{"compound": "SnHfGe2O8", "space_group": "Cmm2, No. 35", "system": "(010) in-plane biaxial strain of +2.4%", "method": "mBJ", "mean electron effective mass [m_e]": 0.33}
{"compound": "ordered In0.75Al0.25N", "space_group": "Pm, No. 6", "method": "DFT-PBEsol", "mean electron effective mass [m_e]": 0.07}
{"compound": "Al2GaScN4", "space_group": "P3m1, No. 156", "method": "DFT-PBE", "mean electron effective mass [m_e]": 0.90}
{"compound": "ordered Na0.5Li0.5Se", "space_group": "P-6m2, No. 187", "method": "DFT-PBEsol", "remark": "doubtful: the gap is so narrow that the bands may be inverted", "mean electron effective mass [m_e]": 0.19}
{"compound": "V2NbTaO10", "space_group": "Pm, No. 6", "system": "+1% equibiaxial strain in (100), other strain components zero", "method": "DFT-PBE", "mean electron effective mass [m_e]": 1.27}
{"compound": "Ca2PbBr6", "space_group": "P-3m1", "method": "DFT-PBE", "mean electron effective mass [m_e]": 0.73}
{"compound": "Tl3SbS3", "space_group": "R3m, No. 160", "method": "WC", "mean electron effective mass [m_e]": 0.27, "observed": "electron mass 0.12 m_e (10 K, from exciton line shapes in wavelength-modulated reflection)"}
{"compound": "AlB2N3", "space_group": "R32, No. 155", "system": "under 1 GPa", "method": "r2SCAN+rVV10", "mean electron effective mass [m_e]": 0.65}
{"compound": "Zn7S6Se", "space_group": "Imm2", "method": "DFT-PBEsol", "mean electron effective mass [m_e]": 0.16}
{"compound": "Sc3YO6", "space_group": "R3, No. 146", "system": "+2.4% axial strain in the [0001] direction", "method": "DFT-PBE", "mean electron effective mass [m_e]": 1.57}
{"compound": "Al3GaIn2P6", "space_group": "P-4m2, No. 115", "system": "-3% equibiaxial strain in (110), other strain components zero", "method": "DFT-r2SCAN", "mean electron effective mass [m_e]": 0.34}
{"compound": "Zr2PbSrO6", "space_group": "Pmm2, No. 25", "system": "(010) in-plane biaxial strain of +1.6%", "method": "DFT (LDA)", "remark": "doubtful", "mean electron effective mass [m_e]": 1.36}
{"compound": "HgZnCd3SeTe4", "space_group": "C222, No. 21", "method": "rSCAN", "mean electron effective mass [m_e]": 0.06}
{"compound": "ordered WSe0.25S1.75", "space_group": "Cm, No. 8", "system": "(100) in-plane biaxial strain of -3%", "method": "optB88-vdW", "remark": "doubtful", "mean electron effective mass [m_e]": 0.46}
{"compound": "ZrHfPb2O6", "space_group": "P4/mmm, No. 123", "method": "DFT-PBEsol", "remark": "doubtful", "mean electron effective mass [m_e]": 0.26}
{"compound": "Hg2CdTe3", "space_group": "C2, No. 5", "system": "+1.5% [100] uniaxial strain, lateral dimensions fixed", "method": "PBE+D4", "mean electron effective mass [m_e]": 0.35}
{"compound": "SnSiN2O", "space_group": "Cc, No. 9", "method": "DFT-PBE", "mean electron effective mass [m_e]": 0.40}
{"compound": "ZrSn3S4Se4", "space_group": "P3m1", "system": "+2.4% biaxial strain in the (0001) plane, other dimensions held", "method": "PBE+D3(BJ)", "mean electron effective mass [m_e]": 0.54}
{"compound": "MgCdSn2O6", "space_group": "Cm", "system": "-3% uniaxial strain along [100], other dimensions held", "method": "DFT-PBE", "mean electron effective mass [m_e]": 0.24}
{"compound": "SnMgO2", "space_group": "P2_1/m, No. 11", "system": "+1% axial strain in the [010] direction", "method": "revPBE+D3(BJ)", "mean electron effective mass [m_e]": 0.61}
{"compound": "TiPbSr2O6", "space_group": "I4/m, No. 87", "method": "DFT-r2SCAN", "mean electron effective mass [m_e]": 0.39}
{"compound": "alpha-lithium aluminate", "space_group": "R-3m, No. 166", "system": "under 12 GPa", "method": "PBE+D3(BJ)", "mean electron effective mass [m_e]": 0.55}
{"compound": "CSi3O8", "space_group": "Cmmm, No. 65", "method": "DFT-PBE", "mean electron effective mass [m_e]": 0.51}
{"compound": "InYN2", "space_group": "P3m1, No. 156", "method": "PW91", "mean electron effective mass [m_e]": 0.18}